Calculated properties

## (11-20) rhombohedral InAlPAs surface [R3m], 10.1 Å film
PBE+rVV10L results
ionization potential: 5.19 eV

## (11-20) trigonal GaBP₂ surface [P3m1], 5.2 Å film
PBE+D4 results
ionization potential: 5.37 eV

## (11-20) rhombohedral NaAgClBr surface [R3m], 8.3 Å film
LDA results
ionization potential: 5.98 eV

## orthorhombic Ge₂SSe [Pmc2₁], freestanding sheet, 2 layers
LDA results
remark: doubtful
ionization potential: 5.01 eV
expt.: Ge2SSe (alloy, Pnma): ionisation energy = 5.6 eV (XPS)